[PBEsol] zinc-blende HgSe [F-43m, #216]: volume = 28.7 Å³/atom; vs experiment: volume = 27.98 Å³/atom (diffraction)
[GFN1-xTB (tight binding)] ZrSi₅N₈ [I-4, #82]: lowest zone-center optical phonon frequency (negative if imaginary) = 108.7 1/cm
[r2SCAN] Ti₂WAl₃ [Cmmm, #65]: ΔEf = -0.33 eV atom⁻¹
[r2SCAN+SOC] YIrGe2 [Cmcm], at 3 GPa: near-Fermi-level density of states (DOS, window half-width ≈ 0.2 eV) = 0.393 states/eV per atom
[rVV10] alpha-Bi₂SeO₅ [Aem2, #39], +3% equibiaxial strain in (010): volume = 17.1 Å³/atom; vs experiment: unstrained Bi2SeO5 (Aem2): volume = 15.91 Å³/atom (293 K, diffraction)
[PET-OMat-S (machine-learned potential)] VMoB₂ [Cm, #8]: shear modulus (VRH average) = 198.9 GPa, Young's modulus E in the Hill approximation = 482.8 GPa, highest zone-center phonon frequency of the computed cell = 732.9 1/cm, energy relative to the Amm2 ordering = 11.24 meV per atom, isotropic Poisson ratio (VRH) = 0.213, polycrystalline P-wave velocity = 8.731 km/s
[SCAN+rVV10] Pu₄SeS₃ [Pm-3m, #221], +2.4% equibiaxial strain in (001): calculated band gap Eg = 0.00 eV
[LDA] Zr₃VO [Cmcm, #63], ferromagnetic (001) planes stacked antiferromagnetically: net magnetic moment μ = 0.00 μB/atom
[PET-MAD-S 1.6 (machine-learned potential)] CuAg2NbS3Te [Cc]: bulk modulus = 25 GPa
[HSE06] MoMnGaC [P-3m1] (remark: doubtful): c44 = 113.2 GPa, isotropic Poisson ratio (VRH) = 0.191, polycrystalline P-wave velocity = 6.026 km/s, isotropic aggregate VS = 3.723 km/s, Debye temperature ΘD from the average sound velocity = 524.4 K
[PBEsol] InCuAl₂O₄ [P-6m2, #187], [11-20] axis strained uniaxially by -0.75%: lowest zone-center optical phonon frequency (negative if imaginary) = 58.23 1/cm
[PET-OMat-S (machine-learned potential)] ZrCo₂SiGe [I4mm, #107]: c44 = 87.38 GPa, isotropic Poisson ratio (VRH) = 0.286, polycrystalline P-wave velocity = 6.152 km/s, isotropic aggregate VS = 3.366 km/s, Debye temperature ΘD from the average sound velocity = 462.2 K
[PBEsol] In₅BP₆ [C2/m, #12]: volume = 19.2 Å³/atom
[r2SCAN] K₂CdSnCl₆ [R3, #146], at the lattice parameters of K₂CdSnBr₆: c44 = -27.83 GPa
[PBEsol] L12 Fe3Pt [Pm-3m]: volume = 12.4 Å³/atom; vs experiment: volume = 12.97 Å³/atom (diffraction)
[DD-RSH-CAM] Cs₃TaO₄ [I-42m, #121]: calculated minimum vertical band gap = 6.713 eV